Simulation summary

formula  symmetry  system  functional  average volume per atom [Å^3/atom]  expt.
BaTl2Se4  Cccm  -  DFT-r2SCAN  32.9  -
Hg4ZnSe2Te3  R3m  -  Stillinger-Weber (force field)  30.1  -
PtIrGe2  Pmc21  -  vdW-DF2  18.5  -
SnSSe  P-3m1  -  rVV10  25.3  -
Hg3BeSeTe3  Pmm2  -  PET-OMAD-S (machine-learned potential)  29.6  -
dititanium carbide  P-3m1  -  DFT-PBEsol  12.9  -
Ba3SrTa2O9  P-3m1  -  MACE-MPA-0 (machine-learned potential)  16.1  Ba3SrTa2O9 (P63/mmc): volume = 16.34 Å³/atom (diffraction)
Mg3Ag2Zn  Cmmm  -  PET-OMat-S (machine-learned potential)  18.3  -
zinc(II) oxide  F-43m  uniaxially strained by +3% along [001]  Tersoff (force field)  11.9  unstrained ZnO (P63mc): volume = 11.80 Å³/atom (diffraction)
MgZnO2  P4/nmm  uniaxially strained by +3% along [100]  rMS-RPBEl  10.1  -
BTeF  P3m1  -  PET-MAD-S 1.6+D3(BJ) (machine-learned potential)  19.6  -
Ag2HgGeSe4  I-42m  -  AM05  22.2  -